Calculated properties

At the SevenNet-l3i5 (machine-learned potential) level, HgZn5Te6 (P3m1) shows a formation energy of -0.42 eV/atom.
According to PET-OMat-S (machine-learned potential), Pb3SnS4 (Cmmm) has a formation energy of -0.52 eV/atom.
According to DFT (PBEsol), ordered In0.625Al0.375P0.5Sb0.5 (R3m) has a formation energy of -0.14 eV/atom.
According to DFT (PBEsol), CrNi2Sn (Pm-3m) (remark: not the ground state) has a formation energy of 0.04 eV/atom.
At the DFT-LDA level, Hf3Zr2WN6 (P3m1) (remark: doubtful: it includes the strain energy of another functional's geometry) shows a formation energy of -1.79 eV/atom.
According to r2SCAN meta-GGA, V2CuGa (Ama2) has a formation energy of -0.01 eV/atom.
At the DFT (PBEsol) level, TaZrInAl (P4mm) shows a formation energy of -0.21 eV/atom.
According to SevenNet-0 (machine-learned potential), PtMn7 (P-6m2) has a formation energy of -0.02 eV/atom.
According to AM05, BaRhF6 (R-3m) (remark: doubtful: it includes the strain energy of another functional's geometry) has a formation energy of -2.52 eV/atom.
At the r²SCAN+rVV10 level, NaFeBi2O6 (R3) (remark: doubtful: it includes the strain energy of another functional's geometry) shows a formation energy of -1.44 eV/atom.
At the PET-OMat-S (machine-learned potential) level, VNi4S4 (I-42m) shows a formation energy of -0.53 eV/atom.
According to MACE-MPA-0 (machine-learned potential), TaW2 (Fd-3m) has a formation energy of 0.02 eV/atom.
At the r2SCAN meta-GGA level, V2CrIr9 (P4/mmm) shows a formation energy of -0.43 eV/atom.
At the RPA@r²SCAN level, AsOF (P21) (started as P1) (remark: doubtful: it includes the strain energy of another functional's geometry) shows a formation energy of -1.72 eV/atom.
According to BEEF-vdW, TiRu (Imma) (remark: doubtful: it includes the strain energy of another functional's geometry) has a formation energy of -0.52 eV/atom. Experimentally, TiRu (Pm-3m) has a formation enthalpy of -154 kJ/mol (calorimetry).
At the SevenNet-0 (machine-learned potential) level, AgAu2Sn (Cmc21) (remark: doubtful: it relaxed to a cell whose proportions differ from the given one's by over 8%) shows a formation energy of -0.07 eV/atom.
At the SCAN level, Hf6Si2BC (C2/m) (remark: doubtful: it includes the strain energy of another functional's geometry) shows a formation energy of -0.74 eV/atom.
According to r2SCAN meta-GGA, Ru4Pt2NiAl7 (C2/m) (remark: doubtful: it includes the strain energy of another functional's geometry) has a formation energy of -0.92 eV/atom.
According to HSE06 hybrid DFT, Ge3PO4F3 (P1) (remark: doubtful: it includes the strain energy of another functional's geometry) has a formation energy of -1.97 eV/atom.
At the DFT-LDA level, SrV2O5 (Pmmn) (remark: doubtful: it includes the strain energy of another functional's geometry) shows a formation energy of -3.03 eV/atom.
At the TM level, SiGe5 (P21/m) (remark: doubtful: it includes the strain energy of another functional's geometry) shows a formation energy of 0.01 eV/atom.
According to r2SCAN meta-GGA, Pt3CoGe4 (Pm) has a formation energy of -0.39 eV/atom.
According to SevenNet-0 (machine-learned potential), Ga2Al3N3P2 (R3m) has a formation energy of -0.57 eV/atom.
According to r2SCAN meta-GGA, Zr5Ga2C3 (R-3m) has a formation energy of -0.92 eV/atom.
According to WC, BaBiCuSe3 (Cmcm) (remark: doubtful: it includes the strain energy of another functional's geometry) has a formation energy of -0.89 eV/atom.
At the GAM level, AgAuCdSiS4 (I-4) shows a formation energy of -0.33 eV/atom.
At the MACE-MPA-0 (machine-learned potential) level, α-Mg2C3 shows a formation energy of 0.13 eV/atom. Measurements on it find a formation enthalpy of 79.5 kJ/mol (298 K).
According to MS0, NbRu5NiAl5 (I-4m2) has a formation energy of -0.78 eV/atom.
According to RPA@r²SCAN, HfTa2C (Cmmm) has a formation energy of -0.47 eV/atom.
At the DFT-LDA level, C2H6IN (Pbca) (remark: doubtful: it includes the strain energy of another functional's geometry) shows a formation energy of -0.15 eV/atom.
According to HSE06 hybrid DFT, Au6PNbS8 (P-4m2) has a formation energy of -0.16 eV/atom.
According to RPA@r²SCAN, RuF2Cl2 (Cmmm) (remark: not the ground state; doubtful: it includes the strain energy of another functional's geometry) has a formation energy of -1.11 eV/atom.